{"compound": "hcp Al", "system": "+0.8% uniaxial strain along [0001]", "method": "hybrid DFT (HSE06)", "V/N [Å³ per atom]": 16, "measured": "unstrained Al (Fm-3m): volume 16.41 Å³/atom (diffraction)"}
{"compound": "tetragonal NbVW", "space_group": "I4mm", "system": "on the lattice of VCrW", "method": "hybrid DFT (HSE06)", "frequency of the lowest Γ-point optical mode (negative values denote imaginary frequencies) [cm-1]": 219.9}
{"compound": "orthorhombic PbLaKSeTe2", "space_group": "Cmcm", "system": "on the lattice of PbLaAgSeTe2", "method": "DFT (PBEsol)", "remark": "doubtful", "direction-averaged optical dielectric constant": 13.57, "static refractive index n(0) averaged over directions": 3.683}
{"compound": "tetragonal HfGeO4", "space_group": "I41/amd", "method": "DFT (PBEsol)", "frequency of the lowest Γ-point optical mode (negative values denote imaginary frequencies) [cm-1]": 105.0, "direction-averaged optical dielectric constant": 4.350, "Tr(κL)/3 at 300 K [W m⁻¹ K⁻¹]": 12.85, "κL (⊥ c, 300 K) [W m⁻¹ K⁻¹]": 12.21, "c-axis lattice thermal conductivity at 300 K [W m⁻¹ K⁻¹]": 14.13, "κl,avg (300 K, no isotope scattering) [W m⁻¹ K⁻¹]": 12.94}
{"compound": "NaInP2Se3S3", "space_group": "P1", "method": "r²SCAN+D3(BJ)", "directionally averaged hole effective mass (harmonic mean) [m₀]": 1.354}
{"compound": "zircon (ZrSiO4)", "system": "+1.5% biaxial strain in the (110) plane", "method": "DFT (r2SCAN)", "frequency of the lowest Γ-point optical mode (negative values denote imaginary frequencies) [cm-1]": 146.7, "direction-averaged optical dielectric constant": 3.903, "static refractive index n(0) averaged over directions": 1.976, "measured": "unstrained ZrSiO4 (zircon, I41/amd): electronic permittivity 3.84 (above 10^12 Hz), refractive index 1.93 (at 589 nm, single value listed)"}
{"compound": "orthorhombic BaTiO3", "space_group": "Amm2", "method": "hybrid DFT (HSE06)", "calculated smallest valence-to-conduction band gap at the same k-point [eV]": 4.185, "measured": "BaTiO3 (tetragonal, P4mm): smallest direct gap 3.13 eV (single crystal, 298 K, from k^2 extrapolation, optical absorption edge)"}
{"compound": "AuBiS2", "space_group": "R-3m", "system": "+1.5% biaxial strain in the (0001) plane", "method": "GW (G₀W₀@HSE06)", "calculated Eg [eV]": 1.2}
{"compound": "cubic Co3Ni", "space_group": "Pm-3m", "system": "at 1.5 GPa", "method": "MEAM (force field)", "remark": "without LO-TO splitting", "highest-frequency Γ mode without LO–TO splitting [cm-1]": 285}
{"compound": "Be2Pb2PAs3", "space_group": "C2", "method": "hybrid DFT (HSE06)", "average distance between Pb and its 4 nearest neighbours [Å]": 2.673}
{"compound": "monoclinic PdV2O6", "space_group": "C2/m", "method": "optB86b-vdW", "calculated smallest valence-to-conduction band gap at the same k-point [eV]": 1.435}
{"compound": "Ag3Sb", "space_group": "Pmmn", "system": "+0.75% biaxial strain in the (010) plane", "method": "DFT (r2SCAN)", "frequency of the lowest Γ-point optical mode (negative values denote imaginary frequencies) [cm-1]": 45.84}
{"compound": "SbSBr", "space_group": "C2/m", "method": "r²SCAN+D3(BJ)", "frequency of the lowest Γ-point optical mode (negative values denote imaginary frequencies) [cm-1]": 30.43}
{"compound": "tetragonal SiGe4C", "space_group": "I-4m2", "system": "at 3 GPa", "method": "SevenNet-l3i5 (machine-learned potential)", "frequency of the lowest Γ-point optical mode (negative values denote imaginary frequencies) [cm-1]": 80.81}
{"compound": "hexagonal HfOsP", "space_group": "P-62m", "method": "PET-MAD-S 1.6 (machine-learned potential)", "V/N [Å³ per atom]": 15}
{"compound": "CaCdAsCl", "space_group": "R-3m", "method": "HSE06+D3(BJ)", "V/N [Å³ per atom]": 24}
{"compound": "chalcopyrite CuAlSe2", "space_group": "I-42d", "method": "DFT (r2SCAN)", "frequency of the lowest Γ-point optical mode (negative values denote imaginary frequencies) [cm-1]": 64.50, "direction-averaged optical dielectric constant": 6.956, "static refractive index n(0) averaged over directions": 2.637, "measured": "electronic permittivity 6.3 (298 K, from refractive index squared), refractive index 2.6 (chalcopyrite)"}
{"compound": "half-Heusler NbIrSn", "system": "+1.6% biaxial strain in the (001) plane", "method": "DD-r²SCANH", "calculated Eg [eV]": 1.0}
{"compound": "rhombohedral ordered Hg0.4Zn0.6S0.6Se0.4", "space_group": "R3m", "method": "PET-MAD-S 1.6 (machine-learned potential)", "remark": "without LO-TO splitting", "highest-frequency Γ mode without LO–TO splitting [cm-1]": 309}
{"compound": "SrAlGaSe4", "space_group": "Ama2", "method": "SOGGA11", "electron effective mass m* [m₀]": 0.68}
{"compound": "La2FeZnO6", "space_group": "R-3", "system": "at 5 GPa", "method": "AM05", "net spin moment [μ_B/atom]": 0.2}
{"compound": "alpha-SnS", "space_group": "Pnma", "system": "at 2 GPa", "method": "hybrid DFT (HSE06)", "calculated smallest valence-to-conduction band gap at the same k-point [eV]": 1.358, "measured": "SnS (Pnma) at ambient pressure: smallest direct gap 1.23 eV (20 K, photoreflectance)"}
{"compound": "cubic BeHg3S4", "space_group": "P-43m", "method": "hybrid DFT (HSE06)", "directionally averaged hole effective mass (harmonic mean) [m₀]": 0.866}
{"compound": "orthorhombic InS", "space_group": "Pnnm", "system": "+1% biaxial strain in the (001) plane", "method": "vdW-DF2", "calculated smallest valence-to-conduction band gap at the same k-point [eV]": 1.246, "measured": "unstrained InS (orthorhombic, Pnnm): smallest direct gap 2.58 eV (single crystal, 10 K, optical absorption)"}
{"compound": "monoclinic InBiS2", "space_group": "P2/c", "method": "hybrid DFT (HSE06)", "remark": "doubtful: it includes the strain energy of another functional's geometry", "E_form [eV per atom]": -0.5}
{"compound": "rhombohedral Mg4Zn2In", "space_group": "R-3m", "method": "r²SCAN+SOC", "density of states within about 0.2 eV of the Fermi energy [states/eV per atom]": 0.359}
{"compound": "rhombohedral ordered Mg0.5Hg0.5Se0.5Te0.5", "space_group": "R3m", "method": "BEEF-vdW", "remark": "without LO-TO splitting", "highest-frequency Γ mode without LO–TO splitting [cm-1]": 232}
{"compound": "zinc-blende HgSe", "system": "-2% biaxial strain in the (110) plane", "method": "hybrid DFT (HSE06)", "V/N [Å³ per atom]": 29, "measured": "unstrained HgSe (F-43m): volume 28.15 Å³/atom (diffraction)"}
{"compound": "trigonal K2Mg2Si2O7", "space_group": "P-31m", "method": "hybrid DFT (HSE06)", "cell parameter a [Å]": 5.091, "length of lattice vector c [Å]": 6.588, "mass per unit volume [g/cm^3]": 3.312, "nearest-neighbor distance averaged over all atoms [Å]": 1.881, "shortest bond length from K to its first coordination sphere [Å]": 2.741, "maximum first-shell K–neighbour separation r_max [Å]": 3.393}
{"compound": "monoclinic ordered ZnGeP1.5Sb0.5", "space_group": "C2", "system": "-1.2% uniaxial strain along [010]", "method": "DFT (r2SCAN)", "remark": "without LO-TO splitting", "highest-frequency Γ mode without LO–TO splitting [cm-1]": 372}
{"compound": "tetragonal Y4Au3Cd", "space_group": "P4/mmm", "system": "on the lattice of Y4Au3Zn", "method": "DFT (LDA)", "density of states within about 0.2 eV of the Fermi energy [states/eV per atom]": 0.697}
{"compound": "orthorhombic LaYMn2Ru2P4", "space_group": "C222", "method": "DFT (PBEsol)", "longitudinal acoustic velocity (polycrystalline average) [km/s]": 6.158, "aggregate shear-wave velocity VS [km/s]": 3.644, "ΘD (elastic) [K]": 484.0}